Calculated properties

compound & space group & case & method & remark & result & experiment \\
\hline
RuCa$_2$Ge$_2$ & C2/m, #12 & - & DFT-r2SCAN & - & r2SCAN resistivity of a square wire of width 8 nm at 300 K, including any spin-orbit correction 54.7 μΩ cm; r2SCAN Drude scattering time τ of electrons at 300 K, including any SOC correction 11.4 fs; r2SCAN Ziman electron-phonon resistivity at 77 K, SOC-corrected where applicable 10.44 μΩ cm; Drude plasma energy at the r2SCAN level, with any correction for the spin-orbit interaction 2.63 eV; (1/ρ)(dρ/dT) of the phonon-limited resistivity at 300 K in r2SCAN with any SOC correction 0.358 % per K; resistivity anisotropy ρ$_{max}$/ρ$_{min}$ 2.73 & - \\
ZrCuTlS$_3$ & Cmcm, #63 & - & HSE06+D3 & - & ΔH$_f$ -1.15 eV atom⁻¹ & - \\
Al$_6$Ge$_5$ & R$\bar{3}$c, #167 & - & Boltzmann equation in r2SCAN & - & off-diagonal share of the lattice thermal conductivity at 300 K from r2SCAN Boltzmann transport 4.00 %; ratio of κ$_L$ in the most conductive direction to that in the least conductive at 300 K (Boltzmann transport, r²SCAN) 1.13; smallest principal value of the lattice thermal conductivity tensor at 300 K from the Boltzmann transport equation with r²SCAN 6.21 W/mK; mode-averaged phonon linewidth normalized by frequency at 300 K with the r2SCAN meta-GGA 1.9 %; lattice thermal conductivity (κ$_{xx}$ + κ$_{yy}$ + κ$_{zz}$)/3 at 300 K (r2SCAN, BTE) 6.48 W/mK & - \\
GaMg$_2$AsN$_4$ & Pmn2$_1$, #31 & - & Boltzmann equation in r2SCAN & - & off-diagonal share of the lattice thermal conductivity at 300 K from r2SCAN Boltzmann transport 0.39 %; ratio of κ$_L$ in the most conductive direction to that in the least conductive at 300 K (Boltzmann transport, r²SCAN) 1.45; smallest principal value of the lattice thermal conductivity tensor at 300 K from the Boltzmann transport equation with r²SCAN 45.75 W/mK; mode-averaged phonon linewidth normalized by frequency at 300 K with the r2SCAN meta-GGA 0.5 %; r2SCAN direction-averaged lattice thermal conductivity κ$_L$ at 300 K 59.5 W/mK & - \\
HgY$_4$Te$_3$ & Cmmm, #65 & - & r2SCAN+rVV10, from the optical spectrum & - & free-carrier plasma frequency ω$_p$ 2.56 eV & - \\
Ti$_3$MnCu$_2$Se$_8$ & R$\bar{3}$m, #166 & - & DFT-r2SCAN & - & largest atomic magnetic moment 4.05 Bohr magnetons; μ_0M_s 0.20 T; modulus of the electron spin polarization P(E$_F$) 86 %; energy of the lowest non-ferromagnetic order relative to the ferromagnetic state 67 meV per magnetic atom & - \\
HfNi2B2 & I4/mmm & - & r2SCAN, for the best-conducting or the mean polarisation & above a zero of ε1 at 3.04 eV that is too damped to count & energy ħω_pl of the lowest plasma resonance (highest-conductivity or mean polarisation) 20.45 eV & - \\
Nb$_3$ZrC$_4$ & R$\bar{3}$m, #166 & - & DFT-r2SCAN & - & transport spin polarization (negative if minority spins dominate) 0.00 %; smallest unscreened plasma frequency for any polarisation direction 5.27 eV; maximum plasma frequency over all directions 5.60 eV; product of bulk resistivity and electron mean free path 10.9 10⁻¹⁶ Ω m²; minimum ρλ over the transport axes 10.5 10⁻¹⁶ Ω m²; worst-axis ρλ product 11.7 10⁻¹⁶ Ω m² & - \\
Al$_5$CuS$_8$ & P$\bar{4}$2m, #111 & (100) surface & DFT-r2SCAN & - & surface energy 0.43 J/m2 & - \\
Ta$_{12}$K$_3$O$_{31}$ & Pm, #6 & - & DFT-r2SCAN & - & mean atomic volume 13.1 Å³ per atom & - \\
Au$_5$Mn$_2$ & C2/m, #12 & (112) surface & DFT-r2SCAN & - & surface energy 1.07 J/m2 & - \\
Hf$_2$ThN$_4$ & Cmcm, #63 & - & r2SCAN+rVV10 & - & ΔH$_f$ -1.98 eV atom⁻¹ & - \\
NiW$_2$B$_2$ & Immm, #71 & - & DFT-r2SCAN & - & ΔH$_f$ -0.46 eV atom⁻¹ & - \\
Zr$_2$CN & R$\bar{3}$m, #166 & - & DFT-r2SCAN & - & mean atomic volume 12.6 Å³ per atom & - \\
ordered CdSn$_{0.5}$Si$_{0.5}$N$_2$ & Pmn2$_1$, #31 & (120) surface & DFT-r2SCAN & - & surface energy 1.40 J/m2 & - \\
calcium metagermanate & P$\bar{1}$, #2 & - & DFT-r2SCAN & - & mean atomic volume 13.5 Å³ per atom & volume 14.31 Å³/atom (diffraction) \\
Au$_3$Pd$_4$Mn & I4/mmm, #139 & - & DFT-r2SCAN & - & second-largest principal plasma energy ħω_p as a fraction of the largest 1; flat-surface solar absorptance 36 %; daylight transmittance at a film thickness of 10 nm 23 %; −ε$_1$/ε$_2$ at 633 nm 0.29; reflectance (633 nm) 60 %; polarised reflectance contrast ΔR at 633 nm 0 points & - \\
G-phase Ni$_{16}$Mn$_6$Si$_7$ & - & - & DFT-r2SCAN & - & net magnetic moment μ 0.00 μB per atom & - \\
ZrMg$_2$O$_4$ & C2/m, #12 & - & DFT-HSE06 & - & calculated electronic band gap 5.57 eV & - \\
Ag2HgSiS4 & I-42m & bands: hse06, direction: fastest, kelvin: 300, field: 100, length: 50, screening: 0.0232 & ensemble Monte Carlo (on r2SCAN's valleys corrected by HSE06, with an input set by hand) & with an input chosen by hand & peak electron drift velocity 1.38 10⁷ cm/s; electric field to reach 90% of the maximum electron drift velocity 18 kV/cm; electron velocity roll-off from the peak field E$_p$ to 2E_p 17 %; v$_{drift}$ (electrons, F = 100 kV/cm) 0.98 10⁷ cm/s; mean electron energy ⟨E⟩ (F = 100 kV/cm) 0.584 eV; electron v$_{avg}$ from x = 0 to 50 nm under an applied field of 100 kV/cm 2.84 10⁷ cm/s & - \\
Rh$_6$ScSiP$_3$ & P$\bar{6}$, #174 & - & DFT-PBEsol & - & electrical resistivity at 300 K 103.8 μΩ cm & - \\
CuHf$_2$Si$_2$ & C2/m, #12 & (10$\bar{1}$) surface & DFT-r2SCAN & - & surface energy 2.09 J/m2 & - \\
gallium(II) oxide & Imm2, #44 & - & r2SCANh & - & calculated E$_g$^dir 2.82 eV; ρ$_{calc}$ 4.68 g/cm3; energy above the convex hull of competing phases 37 meV per atom & - \\
tin monotelluride & Pnma, #62 & - & HSE06+D3 & - & ΔH$_f$ -0.31 eV atom⁻¹ & SnTe (cubic, Fm-3m): formation enthalpy -61.1 kJ/mol, or -0.317 eV/atom \\